First-principles data

Experimentally, unstrained WOCl4 (I4) has a volume of 23.94 Å³/atom (diffraction). With LDA, we obtain for tetragonal WOCl4 (I4) ((001) in-plane biaxial strain of +1%) an atomic volume of 21.0 Å³ per atom.